{"formula": "zinc-blende GaP", "xc": "PBEsol", "bulk modulus [GPa]": 85, "experimental value": "bulk modulus 89 GPa (cubic)"}
{"formula": "Rh₃Ir", "sg": "Pm3̄m", "xc": "r2SCAN", "density of states within about 0.4 eV of the Fermi level [states/eV per atom]": 1.240, "energy of mixing from Ir and Rh in the Fm-3m structure [meV/atom]": -11.47}
{"formula": "Cu", "sg": "Fm3̄m", "case": "(001) plane strained biaxially by +2.25%, remaining dimensions unchanged", "xc": "PBEsol", "resistivity at 300 K [μΩ cm]": 1.9, "experimental value": "unstrained Cu (fcc, Fm-3m): resistivity 1.7 μΩ cm (298 K)"}
{"formula": "K", "sg": "Im3̄m", "case": "biaxially strained by -2.4% in the (110) plane", "xc": "PBEsol", "resistivity at 300 K [μΩ cm]": 5.1, "experimental value": "unstrained K (bcc, Im-3m): resistivity 7 μΩ cm"}
{"formula": "α-Sn", "case": "under an applied pressure of 0.5 GPa", "xc": "PBE+D3(BJ)", "density of states within about 0.2 eV of the Fermi level [states/eV per atom]": 0.058}
{"formula": "rock-salt TaC", "sg": "Fm3̄m", "xc": "PBEsol", "bulk modulus [GPa]": 346, "experimental value": "bulk modulus 330 GPa (298 K, isothermal)"}
{"formula": "AlB2-type YB2", "sg": "P6/mmm", "case": "at 4 GPa", "xc": "PBEsol", "lattice constant a [Å]": 3.249, "lattice constant c [Å]": 3.794, "density [g/cm³]": 5.292, "mean distance to the nearest neighbour [Å]": 2.140, "shortest distance from B to its first shell of neighbours [Å]": 1.876, "longest distance from B to its first shell of neighbours [Å]": 1.876, "experimental value": "YB2 (AlB2 type, P6/mmm) at ambient pressure: density 5.07 g/cm³ (calculated from lattice constants, X-ray density); YB2 (P6/mmm) at ambient pressure: a = 3.304, c = 3.843 Å (polycrystal, X-ray diffraction)"}
{"formula": "wurtzite AlN", "sg": "P6₃mc", "case": "biaxially strained by +1% in the (101̄0) plane", "xc": "PET-MAD-S 1.6 (machine-learned potential)", "energy relative to the unstrained cell [meV/atom]": 2.603, "mean in-plane stress, positive in tension [GPa]": 3.946}
{"formula": "ZnBeS₂", "sg": "P3m1", "case": "under uniaxial strain of +3% in the [0001] direction, other dimensions fixed", "xc": "PBEsol", "remark": "doubtful", "electron effective mass [m_e]": 0.24}
{"formula": "YSi₂", "sg": "R3̄m", "xc": "PBEsol", "resistivity times mean free path, ρλ (along c) [10⁻¹⁶ Ω m²]": 24.21}
{"formula": "α′-InAg₃", "case": "under an applied pressure of 5 GPa", "xc": "PET-OMAD-S (machine-learned potential)", "longitudinal speed of sound in a polycrystal [km/s]": 3.875, "transverse speed of sound in a polycrystal [km/s]": 1.597, "elastic Debye temperature [K]": 209.7}
{"formula": "ordered Mg₀.₇₅Zn₀.₂₅O", "sg": "Pm3̄m", "case": "biaxially strained by -3% in the (001) plane", "xc": "PBEsol", "remark": "doubtful", "hole mass (harmonic mean over directions) [m_e]": 0.838}